hcp thallium metal; SCAN; bulk elastic modulus: 33 GPa; vs experimental value: bulk modulus = 35.9 GPa (298 K, isothermal)
δ′-LiAl3 in Pm-3m; optB86b-vdW; bulk elastic modulus: 64 GPa
Th3P4-type La3S4; HSEsol; bulk elastic modulus: 91 GPa; vs experimental value: bulk modulus = 71.3 GPa (experimental value quoted in Table 1)
rutile-type zinc difluoride; SCAN; bulk elastic modulus: 124 GPa; vs experimental value: bulk modulus = 105.2 GPa (adiabatic)
YAlO3 (yttrium orthoaluminate) in Pnma; PBE0; bulk elastic modulus: 210 GPa; vs experimental value: bulk modulus = 192 GPa (isothermal equation of state from diffraction to 8.8 GPa)
orthorhombic indium vanadate; PBE0; bulk elastic modulus: 91 GPa; vs experimental value: bulk modulus = 69 GPa (powder, synchrotron X-ray diffraction in a diamond-anvil cell)
ThMn12-type titanium beryllide; optB86b-vdW; bulk elastic modulus: 127 GPa; vs experimental value: bulk modulus = 123 GPa
galenobismutite (PbBi2S4); B3LYP (remark: it relaxed far from the starting structure); bulk elastic modulus: 23 GPa; vs experimental value: bulk modulus = 51 GPa (galenobismutite, single crystal, third-order Birch-Murnaghan fit to 20.9 GPa, X-ray diffraction under pressure)